Computed values

Crystal & Symmetry & Case & Theory & Remark & Result & measured \\
\hline
cubic BaCaAuP & F-43m, no. 216 & - & PBEsol & - & average electron effective mass 0.13 m₀ & - \\
HfTiAg4Al2 & P-6m2 & - & HSE06 & - & calculated band-gap energy 0.00 eV & - \\
tetragonal Ga₄PAs₂Sb & P-42m, no. 111 & - & SCAN+rVV10 & - & average volume per atom 23.3 Å³/atom & - \\
rhombohedral Ba₂MgRh & R3m, no. 160 & - & r2SCAN & - & formation energy from the elements -0.20 eV/atom & - \\
half-Heusler HfNiPb & - & - & r²SCAN0 & - & calculated Eg^dir 2.408 eV & - \\
rhombohedral LaGaO3 & R-3c & - & MS0 & - & formation energy from the elements -2.89 eV/atom & - \\
monoclinic InB₃As₂Sb₂ & C2, no. 5 & - & PBEsol & - & transverse sound velocity vt of the polycrystalline aggregate 3.247 km s⁻¹; Debye temperature from elastic wave velocities 402.4 K & - \\
monoclinic YScIn₂N₄ & C2/m, no. 12 & - & DD-r²SCANH & - & calculated Eg^dir 3.257 eV & - \\
BiInS3 & P21/m & -1.6% biaxial strain in the (010) plane & PET-OMat-S (machine-learned potential) & - & average volume per atom 25.9 Å³/atom & - \\
tetragonal CaAl₃Au₄ & P4/mmm, no. 123 & - & BEEF-vdW & - & average volume per atom 18.7 Å³/atom & - \\
hexagonal ordered Si₀.₅Ge₀.₅ & P-6m2, no. 187 & - & GFN1-xTB (tight binding) & - & average volume per atom 23.2 Å³/atom & - \\
Ba3La & Cmmm & - & r2SCAN & - & average volume per atom 55.4 Å³/atom & - \\
trigonal MgHgZn₂Te₄ & P3m1, no. 156 & under biaxial strain of -3% in the (0001) plane & HSE06 & - & softest optical mode frequency at q = 0 (negative if unstable) 25.05 cm-1 & - \\
tetragonal ZrPbO₄ & I-4m2, no. 119 & - & r2SCAN & - & highest Γ-point phonon frequency of the simulation cell 740.6 cm-1 & - \\
monoclinic ordered CdS₀.₂₅Se₀.₇₅ & Pm, no. 6 & under biaxial strain of +0.8% in the (001) plane & r²SCANh & - & calculated Eg^dir 1.656 eV & - \\
orthorhombic SrLaNaSSe₂ & Cmcm, no. 63 & - & PBEsol & - & average volume per atom 26.5 Å³/atom & - \\
orthorhombic AgZrZnSn & Pmmm, no. 47 & in the MgZrZnSn lattice & r²SCAN+D3(BJ)-ATM & - & calculated band-gap energy 0.00 eV & - \\
Li2O & Pnma & +0.5% uniaxial strain along [010] & HSE06+BSE & - & Eb (lowest direct exciton) 0.944 eV; energy of the lowest optically active exciton 6.515 eV; refractive index n at 589 nm with electron-hole interaction 1.810 & unstrained Li2O (Fm-3m): refractive index = 1.644 (at 589.3 nm, 293 K) \\
FrBe2BO3F2 & R32 & +2% biaxial strain in the (0001) plane, other dimensions held & LDA & - & calculated band-gap energy 5.18 eV & - \\
monoclinic Sc₂TaC₂ & C2/c, no. 15 & - & PBEsol & without LO-TO splitting & ω_max(Γ) 698 cm-1 & - \\
PtGeSTe & C2/m & - & HSE06 & - & average volume per atom 21.5 Å³/atom & - \\
tetragonal LaBiCu₂O₂Te₂ & P4mm, no. 99 & - & PBEsol & without LO-TO splitting & ω_max(Γ) 398 cm-1 & - \\
YZrPt & P4/nmm & - & rSCAN & - & DOS within ~0.2 eV of EF 0.897 states/eV per atom & - \\
L12-ordered Ni₃Co & - & - & SOGGA & - & softest optical mode frequency at q = 0 (negative if unstable) 219.4 cm-1 & - \\
orthorhombic Ta₂MoCu₆Al₃ & Cmmm, no. 65 & - & rev-vdW-DF2 & - & DOS within ~0.4 eV of EF 0.411 states/eV per atom & - \\
cubic LuCo₄Ga & F-43m, no. 216 & - & mBEEF & - & DOS within ~0.2 eV of EF 1.046 states/eV per atom; spin polarization around the Fermi energy -52.14 %; maximum spin magnetic moment on a single atom 1.330 μB & - \\
SiO2 & C2221 & - & PET-OMat-S (machine-learned potential) & - & average volume per atom 15.6 Å³/atom & volume = 15.08 Å³/atom (diffraction) \\
rhombohedral CdB₂GeO₆ & R-3, no. 148 & - & GAM & doubtful & harmonic average of the effective mass of holes over crystal directions 1.851 m₀ & - \\
rhombohedral TlScF₆ & R-3, no. 148 & uniaxially strained by +1.2% along [0001] & HSE06 & - & calculated band-gap energy 6.08 eV & - \\
trigonal Hf₅ZrO₃ & P31m, no. 157 & - & vdW-DF & - & average volume per atom 16.1 Å³/atom & - \\
orthorhombic WPt₂Ni & Pmmm, no. 47 & - & HSE06 & - & calculated band-gap energy 0.00 eV & - \\
tetragonal TiIrPt₂ & P4/mmm, no. 123 & - & PBEsol & - & electrical resistivity at 300 K 17.5 uOhm cm & - \\